the ordered Ge₀.₅SiSn₀.₅C (100) surface (Imm2) (6.2 Å slab) was studied in DFT (PBEsol), where its work function equals 4.74 eV.
Within WC, the (100) surface of LaCuAl3 (I4mm) (10.6 Å film) is found to have a work function of 3.94 eV.
When Si2Ti (Fddd) is measured, the work function is 3.95 eV. the C54 Si₂Ti (001) surface (Fddd) (4.2 Å slab) was studied in DFT (PBEsol), where its work function equals 4.05 eV.
Within DFT (r2SCAN), the Ag₂Mg (001) surface (Cmcm) (4.8 Å slab) (remark: doubtful: the k-mesh, or the interpolation on it, may be too coarse) is found to have a work function of 4.01 eV.
Within DFT (PBEsol), the Pt2Mo-type Ni₂V (001) surface (Immm) (3.8 Å slab) is found to have a work function of 5.06 eV.
When AlNi (CsCl structure (B2), Pm-3m) is measured, the work function is 4.81 eV ((110) face, photoemission low-energy cutoff). the AlNi (101̄0) surface (R3̄m) (8.7 Å slab) was studied in r2SCAN+rVV10, where its work function equals 4.51 eV.
Within DFT (PBEsol), the (010) surface of Ta3CN2 (Amm2) (13.5 Å film) is found to have a work function of 4.68 eV.
Within DFT (PBEsol), the CoRu₃ (100) surface (Imm2) (5.3 Å slab) is found to have a work function of 4.59 eV.
Within DFT (PBEsol), the Ta₄V (010) surface (Fmmm) (4.6 Å slab) is found to have a work function of 4.67 eV.
Within DFT (PBEsol), the (100) surface of Ca3Hg2 (P4/mbm) (4.2 Å film) is found to have a work function of 3.06 eV.
the FeB-type GeZr (100) surface (14.0 Å slab) was studied in DFT (PBE), where its work function equals 2.71 eV.
Within DFT (PBEsol), a (101̄1) slab of Te (thickness: approx. 10 Å) is found to have a work function of 4.38 eV.
the PdRb₂Te₂ (100) surface (Immm) (4.0 Å slab) was studied in DFT-LDA, where its work function equals 3.73 eV.
As measured, the (110) surface of W (Im-3m) has a work function of 5.18 eV (single crystal, (110) face, extrapolated to 0 K from 1845-2136 K, thermionic). the W (110) surface (Im3̄m) (20.1 Å slab) was studied in DFT (PBEsol), where its work function equals 4.87 eV.
Within DFT (PBEsol), the L10 AuCu (110) surface (P4/mmm) (16.0 Å slab) is found to have a work function of 5.01 eV.
the Cu₂Sb₂Sr (100) surface (P4/nmm) (9.0 Å slab) was studied in DFT (PBEsol), where its work function equals 4.06 eV.
Within DFT (r2SCAN), the Mo₂W (101̄0) surface (P3̄m1) (15.3 Å slab) is found to have a work function of 4.07 eV.
Within RPBE, the AsBrCoZn (112̄0) surface (R3m) (5.3 Å slab) is found to have a work function of 4.62 eV.
The point defect As_Te in a sheet of GaSeTeTl (11.1% As substitution) was studied in DFT (PBEsol) (remark: doubtful), where its work function equals 4.83 eV.
When NW (phase not stated) is measured, the work function is 5 eV (capacitor top electrode material). the delta-NW (112̄0) surface (P6̄m2) (8.6 Å slab) was studied in r2SCAN+rVV10, where its work function equals 4.64 eV.
Within DFT-LDA, the Ag₃AsCa₃P₂ (101̄0) surface (P6̄2m) (6.0 Å slab) is found to have a work function of 3.04 eV.
Within DFT (r2SCAN), the InLu₂Pd₂ (100) surface (P4/mbm) (7.6 Å slab) is found to have a work function of 3.37 eV.
the N₂Zr₃ (0001) surface (R3̄c) (10.5 Å slab) was studied in DFT (PBE), where its work function equals 4.41 eV.
The (110) surface of WMo (Cmme) (7.7 Å film) was studied in DFT (PBEsol), where its work function equals 4.39 eV.